Calculated properties

Calculations on PbSiBi2 in R3m, rhombohedral (external pressure of 2 GPa) with rVV10 yield a density of 9.256 g/cm³, a mean distance to the nearest neighbour of 3.067 Å and a mean distance from the Bi site to its first shell of neighbours of 3.020 Å.

Calculations on CaCu2Ge2 in I4/mmm, tetragonal with GGA-PBEsol yield a density of 6.122 g/cm³, a mean distance to the nearest neighbour of 2.564 Å, a lattice constant a of 4.095 Å, a lattice constant c of 10.11 Å and a mean distance from the Ca site to its 16 nearest neighbours of 3.201 Å. Experiment gives it a = 4.14, c = 10.23 Å.

With GGA-PBEsol, we obtain for B4NPAs2 in P-42m, tetragonal a density of 4.518 g/cm³, a mean distance to the nearest neighbour of 1.817 Å, a lattice constant a of 4.429 Å, a lattice constant c of 4.460 Å and a mean distance from the B site to its first shell of neighbours of 1.704 Å.

With GGA-PBEsol, we obtain for CrAlF5 in Immm a density of 3.436 g/cm³, a mean distance to the nearest neighbour of 1.831 Å, a lattice constant a of 3.628 Å, a lattice constant b of 6.199 Å, a lattice constant c of 7.476 Å and a mean distance from the Al site to its 6 nearest neighbours of 1.815 Å.

Calculations on bcc elemental barium with GGA-PBEsol yield a density of 3.929 g/cm³, a mean distance to the nearest neighbour of 4.224 Å, a lattice constant a of 4.878 Å and a mean distance from the Ba site to its 8 nearest neighbours of 4.224 Å. As measured, it has a density of 3.62 g/cm³ (cubic) and a = 5.019 Å (bcc, 293 K).

Calculations on MnFeGa4O8 in F-43m (-3.6% uniaxial strain along [110]) with GGA-PBEsol (remark: not the ground state) yield a density of 5.850 g/cm³, a mean distance to the nearest neighbour of 1.982 Å, a shortest distance from O to its first shell of neighbours of 1.974 Å, a longest distance from O to its first shell of neighbours of 2.036 Å and a mean transverse strain of 1.169 %.

Calculations on InAlAsSb in P3m1, trigonal with GGA-PBEsol yield a density of 4.899 g/cm³, a mean distance to the nearest neighbour of 2.561 Å, a lattice constant a of 4.322 Å, a lattice constant c of 7.091 Å and a mean distance from the As site to its 4 nearest neighbours of 2.604 Å.

Calculations on Rb2TlScCl6 in Fm-3m, cubic with GGA-PBEsol yield a density of 3.262 g/cm³, a mean distance to the nearest neighbour of 2.795 Å, a lattice constant a of 10.88 Å and a mean distance from the Sc site to its 6 nearest neighbours of 2.465 Å.

With GGA-PBEsol, we obtain for SiWO5 in I4mm a density of 4.700 g/cm³, a mean distance to the nearest neighbour of 1.716 Å, a lattice constant a of 4.912 Å, a lattice constant c of 8.549 Å and a mean distance from the Si site to its 5 nearest neighbours of 1.706 Å.

With r²SCAN, we obtain for ScTiO3 in R3m, rhombohedral a density of 3.908 g/cm³, a mean distance to the nearest neighbour of 1.958 Å, a lattice constant a of 5.370 Å, a lattice constant c of 7.187 Å and a mean distance from the Sc site to its 3 nearest neighbours of 2.095 Å.

With GGA-PBEsol, we obtain for PdIn2Zn in Pmm2, orthorhombic a density of 9.104 g/cm³, a mean distance to the nearest neighbour of 2.756 Å, a lattice constant a of 3.267 Å, a lattice constant b of 4.357 Å, a lattice constant c of 5.144 Å and a mean distance from the In site to its 12 nearest neighbours of 2.999 Å.

Calculations on Cu2InScO4 in P-3m1 with r²SCAN yield a density of 5.524 g/cm³, a mean distance to the nearest neighbour of 1.904 Å, a lattice constant a of 3.260 Å, a lattice constant c of 11.46 Å and a mean distance from the Sc site to its 6 nearest neighbours of 2.130 Å.